compound & space group & case & theory & remark & result & measured \\
\hline
CuZnO$_{2}$ & P3m1, No. 156 & - & LDA & - & volume 11.1 Å³/atom & - \\
V$_{2}$NbCN$_{2}$ & Amm2, No. 38 & - & r²SCAN & - & energy of formation -0.85 eV/atom & - \\
WSeS & P-3m1, No. 164 & superlattice with 4/4 periodicity & PBE+D3(BJ) & - & volume 18.6 Å³/atom & - \\
WSTe & - & sheet, double layer, interlayer rotation 180°, S at the Te top site & r²SCAN+rVV10 & doubtful: the gap is so narrow that the bands may be crossed or inverted & calculated band gap 0.09 eV & - \\
Mn2Cd2AsPI2 & P3m1 & 2 + 2 superlattice & GGA-PBEsol & doubtful: differences from other cells or methods may come from unequal k-meshes, smearings or other settings & density of states within about 0.4 eV of the Fermi level 0.431 states/eV per atom; spin polarisation near the Fermi level -13.78 %; largest spin moment on one atom 4.096 μB & - \\
R-phase BiFeO$_{3}$ & - & - & HSE & not the ground state & net moment 1.00 μB/atom & BiFeO3 (perovskite): saturation moment per atom = 0.01 μB (in a saturating field, 5 K, weak ferromagnetism of canted antiferromagnet, epitaxial film, SQUID magnetometry) \\
Fe2CoAu & Pmmm & - & GGA-PBE & - & density 11.51 g/cm³; mean distance to the nearest neighbour 2.480 Å; lattice constant a 2.756 Å; lattice constant b 3.499 Å; lattice constant c 5.500 Å; mean distance from Au to its 12 nearest neighbours 2.739 Å & - \\
bcc Mo & - & - & SCAN & - & density of states within about 0.4 eV of the Fermi level 0.580 states/eV per atom; Drude plasma energy (mean over directions) 8.777 eV; resistivity times mean free path, ρλ (mean over directions) 6.202 10⁻¹⁶ Ω m² & plasma energy = 7.5 eV; Mo (Im-3m): product of resistivity and mean free path = 6.2 10⁻¹⁶ Ω m² (film, 295 K, by Fuchs' model, Fuchs-Sondheimer fit of resistivity against thickness) \\
PbSnSSe & P4/mmm & - & LAK & - & volume 29.0 Å³/atom & - \\
PtSeTe & P3m1, No. 156 & - & GGA-PBEsol & - & energy of formation -0.41 eV/atom & - \\
TaCrP2 & Imm2 & - & PET-OMat-S (machine-learned potential) & - & volume 14.4 Å³/atom & - \\
WS2 & - & sheet, two layers, turned 180°, S over W & PBE+D3(BJ) & - & binding energy of the two layers 0.531 J/m² & - \\
Bi$_{2}$Se$_{2}$Te & - & sheet, two monolayers in the same orientation, selenium above tellurium & LDA & - & electron affinity 5.14 eV & - \\
In$_{2}$Al$_{2}$PAs$_{3}$ & R3m, No. 160 & - & optB86b-vdW & - & volume 25.2 Å³/atom & - \\
ScSbSeTe2 & - & sheet, two layers, parallel, Te over Se & LDA & doubtful & work function 5.84 eV & - \\
Y2Ag2MgSn & P3m1 & 1 + 1 superlattice & AM05 & - & density of states within about 0.4 eV of the Fermi level 0.688 states/eV per atom & - \\
InS & - & sheet & revPBE & - & electron affinity 4.40 eV & - \\
LiInAu$_{2}$B$_{4}$C$_{4}$ & P-3m1, No. 164 & superlattice with 2/2 periodicity & r²SCAN+rVV10 & - & density of states within about 0.4 eV of the Fermi level 0.270 states/eV per atom & - \\
Ta$_{3}$Nb$_{3}$C$_{2}$N$_{4}$ & Pmm2, No. 25 & superlattice with 1/1 periodicity & LDA & - & volume 10.7 Å³/atom & - \\
Sr$_{2}$TiRuO$_{6}$ & P4/mmm, No. 123 & - & TPSS & doubtful: it includes the strain energy of another functional's geometry & energy of formation -2.52 eV/atom & - \\
VTe$_{2}$ & - & sheet, two monolayers in the same orientation, tellurium above vanadium & LDA & - & calculated band gap 0.00 eV & - \\
HgZnSiSe$_{4}$ & I-4, No. 82 & - & GGA-PBEsol & - & lattice constant a 5.435 Å; lattice constant c 11.50 Å; density 5.964 g/cm³; mean distance to the nearest neighbour 2.379 Å; mean distance from Se to its 3 nearest neighbours 2.479 Å & - \\
Na$_{2}$TaNbO$_{6}$ & R3, No. 146 & - & SevenNet-0 (machine-learned potential) & - & elastic constant C44 40.49 GPa; highest zone-centre vibration of the computed cell 899.4 cm⁻¹; Poisson's ratio (Hill average) 0.299; longitudinal speed of sound in a polycrystal 5.679 km/s; transverse speed of sound in a polycrystal 3.038 km/s; elastic Debye temperature 436.6 K & - \\
antiperovskite CdCNi$_{3}$ & Pm-3m, No. 221 & - & LDA & doubtful: it includes the strain energy of another functional's geometry & energy of formation -0.03 eV/atom & - \\
Cd$_{2}$PCl & - & sheet & SevenNet-0+D3(BJ) (machine-learned potential) & - & energy of formation -0.33 eV/atom & - \\
NbSe$_{2}$ & - & sheet, 180°-twisted bilayer with Se in the hollow position & PBE+D3(BJ) & - & density of states within about 0.2 eV of the Fermi level 0.861 states/eV per atom; binding energy of the two layers 0.619 J/m² & - \\
TaNbW4 & Cmme & 2 + 2 superlattice & GGA-PBEsol & - & volume 16.2 Å³/atom & - \\
Pb$_{2}$SSe & Pmn2$_{1}$, No. 31 & - & rVV10 & - & energy of formation -0.63 eV/atom & - \\
MoTe2 & - & sheet, two layers, turned 180°, Te over a hollow & r²SCAN & - & ionization energy 5.02 eV & - \\
wurtzite HgSe & - & - & GGA-PBE & - & volume 30.9 Å³/atom & HgSe (F-43m): volume = 28.15 Å³/atom (diffraction) \\
TiWC & P3m1 & - & MACE-MPA-0 (machine-learned potential) & - & volume 12.4 Å³/atom & - \\
TiWV$_{2}$O$_{8}$ & P2, No. 3 & superlattice with 1/1 periodicity & HSEsol & - & largest spin moment on one atom 1.842 μB & - \\